cubic BaZrO₃ by DFT-PBEsol -> calculated band gap 3.09 eV; vs lab value: band gap 5.0 eV (perovskite, powder, optical spectroscopy)